According to HSE06 hybrid DFT, tetragonal CuPS3 in P42/mnm, No. 136 (at 2 GPa) has a calculated band-gap energy of 2.31 eV. Experimentally, CuPS3 (P42/mnm) at ambient pressure has a band gap of 2.2 eV (298 K, UV-vis diffuse reflectance).